Calculated properties

gallium sulfide (Ga<sub>2</sub>S<sub>3</sub>) in R-3m, no. 166 | r²SCAN+rVV10 | bulk modulus B: 47 GPa [experiment: Ga2S3 (Cc): bulk modulus 47 GPa (powder, high-pressure X-ray diffraction)]